DFT results

Task: estimate the DFT (r2SCAN) result for LiMgHg (space group I4mm).
Answer: formation enthalpy -0.28 eV per atom

Task: estimate the DFT (r2SCAN) result for K2Pb2Si2O7 (space group P-3m1).
Answer: mass density 5.19 g/cc, energy relative to competing phases -52 meV/atom and cohesive energy (E_coh) 5.14 eV per atom

Q: What does r2SCAN+rVV10 give for La3Sn (space group Pm-3m)?
A: The average volume per atom is 31.4 Å3/atom.
Measurements on it find a volume of 33.65 Å³/atom (diffraction).

Task: estimate the r2SCAN+rVV10 result for BaMg2Sn2 (space group P4/nmm).
Answer: total magnetic moment per atom 0.00 Bohr magnetons per atom

Task: estimate the r2SCAN+rVV10 result for TcAlSi (space group P4/nmm).
Answer: total magnetic moment per atom 0.00 Bohr magnetons per atom

Q: What does hybrid DFT (HSE06) give for TlAgCdSe2 (space group P2/m)?
A: The calculated energy gap is 0.94 eV.

Task: estimate the Boltzmann equation in PET-MAD, on a structure that the potential relaxed and DFT didn't result for CaBrCl (space group Pnma) (temperature: 300).
Answer: isotropic average of the lattice thermal conductivity κl at 300 K from MLP-based BTE calculations 1.12 W m⁻¹ K⁻¹, largest eigenvalue of the κl tensor at 300 K (MLIP + BTE) 1.42 W m⁻¹ K⁻¹, phonon thermal conductivity κph in the direction where it is lowest, from the Boltzmann equation with an ML potential at 300 K 0.88 W m⁻¹ K⁻¹, κL anisotropy (max/min) at 300 K from the phonon BTE with an ML potential 1.62, directionally averaged lattice thermal conductivity κL of the isotopically pure crystal at 300 K from the phonon BTE with an ML potential 1.12 W m⁻¹ K⁻¹ and average phonon linewidth-to-frequency ratio at 300 K from the Boltzmann transport equation with a machine-learned interatomic potential 6.0 %

Q: What does r2SCAN+rVV10 give for Li2Cu3Si (space group R-3m)?
A: The average volume per atom is 13.1 Å3/atom.

Q: What does r2SCAN+rVV10 give for Th2AlH5 (space group I4/mcm)?
A: The average volume per atom is 11.9 Å3/atom.

Q: What does hybrid DFT (HSE06) give for BaHfF6 (space group R-3)?
A: The calculated energy gap is 9.74 eV.

Task: estimate the r2SCAN+rVV10 result for BaAgP3O9 (space group P212121).
Answer: formation enthalpy -2.40 eV per atom

Task: estimate the DFT (r2SCAN) result for NaGaTe2 (space group I4/mcm).
Answer: high-frequency dielectric constant ε∞ 8.36

Q: What does DFT (r2SCAN) give for ZnSeO4 (space group Cmcm)?
A: The average volume per atom is 12.1 Å3/atom.

Q: What does r2SCAN+rVV10 give for YCu2Si2 (space group I4/mmm)?
A: The mass density is 5.85 g/cc, the energy relative to competing phases is -105 meV/atom, the cohesive energy (E_coh) is 5.09 eV per atom and the N(EF) is 0.23 per eV per atom.

Task: estimate the DFT (r2SCAN) result for SrMgSi (space group Pnma).
Answer: mass density 3.05 g/cc, energy relative to competing phases 12 meV/atom and cohesive energy (E_coh) 3.19 eV per atom

Q: What does r2SCAN, from the optical spectrum give for CaRh2Ge2 (space group I4/mmm)?
A: The plasma frequency of the Drude term is 4.36 eV.

Q: What does DFT (r2SCAN) give for LiGeP (space group P63mc)?
A: The formation enthalpy is -0.35 eV per atom.

Task: estimate the r2SCAN+rVV10 result for AcCuSnSe3 (space group Cmcm) (remark: without LO-TO splitting).
Answer: highest Γ-point phonon frequency 175 1/cm

Task: estimate the r2SCAN+rVV10 result for K3Ta2AsS11 (space group Cc).
Answer: average volume per atom 24.4 Å3/atom
Experimentally, it has a volume of 24.22 Å³/atom (100 K, diffraction).

Q: What does r2SCAN+rVV10 give for ordered K1.5Li0.5AuP (space group C2/m)?
A: The mass density is 4.76 g/cc, the energy relative to competing phases is 1 meV/atom and the cohesive energy (E_coh) is 2.99 eV per atom.

Task: estimate the r2SCAN+rVV10 result for ordered Hg0.5Zn0.5Cl2 (space group I-4).
Answer: pressure coefficient of the mean refractive index 47.38 10⁻³ per GPa, largest longitudinal-mode acousto-optic figure of merit 129.52 10⁻¹⁵ s³/kg and Brillouin figure (n⁷p²/ρv)_max 860.7 10⁻⁹ m² s/kg

Q: What does DFT (PBEsol) give for Y3CdO (space group Pm-3m)?
A: The mass density is 6.22 g/cc and the N(EF) is 0.42 per eV per atom.

Task: estimate the PBEsol, for the best-conducting or the mean polarisation result for HfRh2Pd (space group P4/mmm) (wavelength: 633, thickness: 10) (remark: above a zero of ε1 at 1.66 eV that is too damped to count).
Answer: lowest plasmon energy for the most conductive or the average polarisation 9.81 eV

Task: estimate the DFT (r2SCAN) result for RaCa2 (space group P63/mmc).
Answer: mass density 3.08 g/cc and cohesive energy (E_coh) 1.84 eV per atom

Task: estimate the DFT (PBE) result for Os2Rh (space group Cmcm).
Answer: average volume per atom 14.1 Å3/atom

Task: estimate the DFT (r2SCAN) result for ZrSn2O6 (space group Pnnm).
Answer: mass density 6.33 g/cc and cohesive energy (E_coh) 5.72 eV per atom

Task: estimate the r2SCAN+rVV10 result for Na2Li3Hg3 (space group P63/mcm).
Answer: total magnetic moment per atom 0.00 Bohr magnetons per atom

Task: estimate the HISS result for In4Te4SeS (space group P1).
Answer: calculated electronic band gap at the HISS level 2.06 eV and calculated excess of the smallest direct bandgap over the fundamental bandgap at the HISS level 0.00 eV

Task: estimate the DFT (r2SCAN) result for ordered PtSe0.25S0.75 (space group I-42m).
Answer: mass density 10.23 g/cc, energy relative to competing phases 21 meV/atom and cohesive energy (E_coh) 4.75 eV per atom

Q: What does a calculation of effective masses (r2SCAN on HSE06+D3's structure, without spin-orbit coupling) give for NaCdAs (space group Pnma)?
A: The hole effective mass in the lightest direction is 0.29 mₑ, the hole effective mass in the heaviest direction is 0.98 mₑ, the energy separation between the highest and second-highest valence bands at the VBM k-point is 0.05 eV, the minimum energy separation to the next conduction band for states near the CBM is 0.38 eV, the smallest energy separation to the next band among states near the valence band maximum is 0.00 eV and the average effective mass of the heavier carrier (r2SCAN) is 0.53 mₑ.

Q: What does r2SCAN+rVV10 give for Cu3P (space group P63/mmc)?
A: The mass density is 7.47 g/cc, the energy relative to competing phases is 79 meV/atom, the cohesive energy (E_coh) is 4.00 eV per atom and the N(EF) is 0.07 per eV per atom.
As measured, Cu3P (Cu3As type) has a density of 7.15 g/cm³ (298 K).

Task: estimate the DFT (r2SCAN) result for cubic LaOF (space group F-43m).
Answer: total magnetic moment per atom 0.00 Bohr magnetons per atom